Computed values

V3Si (space group Fm-3m) by MACE-MPA-0 (machine-learned potential) -> volume 12.9 Å³ per atom [expt.: V3Si (Pm-3n): volume = 13.03 Å³/atom (diffraction)]
Mn5Si3-type Nb<sub>5</sub>Si<sub>3</sub>, substitutional lead on the silicon site, 1 in 12 by r2SCAN-L (remark: doubtful: it includes the strain energy of another functional's geometry) -> substitution energy 2.86 eV
VSnS<sub>2</sub>Se<sub>2</sub> (space group Cm), substitutional antimony on the selenium site (next to 1 Sn and 2 V), 1 in 12 by rVV10 -> density of states within about 0.4 eV of the Fermi level 0.517 states/eV per atom, spin polarisation near the Fermi level 21.12 %, net spin moment of the cell 3.845 μB, largest spin moment on one atom 1.292 μB
SrScP (space group P4/nmm), (100) surface plane, 22.9 Å film by GGA-PBEsol -> density of states within about 0.2 eV of the Fermi level 0.834 states/eV per atom
ScHfGe<sub>4</sub> (space group Amm2), (010) surface plane, 7.6 Å film by r²SCAN -> density of states within about 0.2 eV of the Fermi level 0.627 states/eV per atom
BaCaZn (space group I4mm), (100) surface, 13.5 Å film by HSE -> density of states within about 0.2 eV of the Fermi level 0.856 states/eV per atom
NbCuAl (space group I4mm) by PET-OMat-S (machine-learned potential) -> lowest optical phonon at the zone centre (negative if imaginary) 159.9 cm⁻¹
Nb<sub>15</sub>In (space group Pm-3m), neutral vacancy on the niobium sublattice (site 4 of 4), 32-atom cell by optB88-vdW -> density of states within about 0.4 eV of the Fermi level 1.123 states/eV per atom